Simulation summary

We ran DFT-LDA on AlGaNa$_{2}$S$_{4}$ (space group I$\bar{4}$) and found that its elastic constant C$_{13}$ is 35.11 GPa, its elastic constant C$_{33}$ is 31.67 GPa, its elastic constant C$_{44}$ is 22.42 GPa, its Poisson's ratio (Voigt–Reuss–Hill average) is 0.384, its longitudinal sound speed in the polycrystalline material is 4.444 km s⁻¹ and its polycrystalline transverse sound velocity is 1.929 km s⁻¹.

We ran HSE06 hybrid DFT on AsBaFe$_{2}$Sb (space group I4mm) (remark: doubtful: a missing or small moment may come from starting with too little spin, or none) and found that its volume is 20.9 Å³/atom.

We ran DFT (PBEsol) on Au$_{2}$MoZr$_{3}$ (space group P4/mmm) and found that its ρλ perpendicular to the c-axis is 10.11 10⁻¹⁶ Ω m², its ρλ product along [001] is 14.46 10⁻¹⁶ Ω m², its Poisson's ratio (Voigt–Reuss–Hill average) is 0.382, its longitudinal sound speed in the polycrystalline material is 4.266 km s⁻¹, its polycrystalline transverse sound velocity is 1.862 km s⁻¹ and its Debye temperature Θ$_{D}$ from the average sound velocity is 234.9 K.

We ran r2SCAN+D3(BJ) on HfZr3F8 (space group R3m) and found that its effective mass of electrons is 0.90 m₀.

We ran r2SCAN meta-GGA on O$_{2}$P$_{2}$Te (space group I4/mmm) and found that its formation energy per atom is -0.04 eV/atom.

When Heusler Pd$_{2}$ScSn (space group Fm$\bar{3}$m) is calculated with RPA@r2SCAN, the formation energy per atom is -0.94 eV/atom.

When BiCa$_{2}$NbO$_{6}$ (space group R$\bar{3}$) is calculated with r2SCAN meta-GGA, the computed E$_{g}$ (direct) is 2.388 eV.

We ran PET-OMAD-S (machine-learned potential) on SeSn$_{3}$SrTe$_{3}$ (space group Amm2) (remark: without LO-TO splitting) and found that its highest-frequency Γ mode without LO–TO splitting is 140 1/cm.

When H$_{2}$Rb$_{2}$Te (space group C2/c) (biaxially strained by +0.8% in the (100) plane) is calculated with r2SCAN meta-GGA, the volume is 31.4 Å³/atom.

We ran rev-vdW-DF2 on antimony selenide bromide (space group P3m1) and found that its volume is 29.8 Å³/atom.

We ran AM05 on Li$_{3}$Lu$_{2}$ScTe$_{6}$ (space group P$\bar{3}$1m) and found that its formation energy per atom is -1.23 eV/atom.

When BNb$_{2}$Sb (space group P6$_{3}$/mmc) is calculated with MS-PBEl, the formation energy per atom is -0.50 eV/atom.

When L12 GeMn$_{3}$ (space group Pm$\bar{3}$m) is calculated with optB86b-vdW, the average DOS within approximately ±0.2 eV of the Fermi level is 1.175 states/eV per atom, the average v$_{F}$ is 1.815 10⁵ m/s, the spin polarisation near the Fermi level is 58.66 % and the highest spin moment of any atom is 1.681 μ_B. Measurements on it find an ordered moment of 0.87 μB (powder, for Mn, saturation magnetisation per Mn).

When S$_{2}$Se$_{2}$SnW (space group P$\bar{3}$m1) is calculated with r2SCAN+rVV10, the formation energy per atom is -0.41 eV/atom.

When HfScZr$_{2}$ (space group Cmmm) is calculated with BLYP (remark: doubtful: it includes the strain energy of another functional's geometry), the formation energy per atom is 0.06 eV/atom.

We ran r2SCAN meta-GGA on ZrMo5Ge2 (space group P-4m2) and found that its volume is 15.7 Å³/atom.

We ran DFT (PBEsol) on RbAgH2I4 (space group I222) and found that its Hill shear modulus is 5.12 GPa, its VRH Young's modulus is 13.23 GPa, its Poisson's ratio (Voigt–Reuss–Hill average) is 0.292, its longitudinal sound speed in the polycrystalline material is 1.986 km s⁻¹ and its polycrystalline transverse sound velocity is 1.076 km s⁻¹.

When Mg4ZnS4Te (space group Imm2) is calculated with r2SCANh, the computed band gap is 2.44 eV.

When SrAg4 (space group I4/mmm) is calculated with DFT (PBEsol), the formation energy per atom is -0.10 eV/atom.

When O$_{2}$RbSb (space group C2/c) is calculated with revPBE0, the computed E$_{g}$ (direct) is 3.994 eV.

We ran HSE06 hybrid DFT on Cd$_{5}$Se$_{3}$Te$_{2}$ (space group R3m) (uniaxially strained by +1.5% along [0001], zero transverse strain) and found that its mean nearest-neighbor separation is 2.710 Å, its smallest first-neighbour distance of selenium is 2.674 Å and its maximum first-shell bond length around selenium is 2.712 Å.

When BrHOSr (space group P6$_{3}$mc) is calculated with r2SCAN meta-GGA, the computed E$_{g}$ (direct) is 5.120 eV.

When RuSiTa (space group Cmcm) is calculated with HSE06 hybrid DFT, the average DOS within approximately ±0.2 eV of the Fermi level is 0.436 states/eV per atom.

We ran HSE03+SOC on Sc2SiTe (space group R-3m) (+2% biaxial strain in the (10-10) plane, other dimensions held) and found that its computed band gap is 0.00 eV.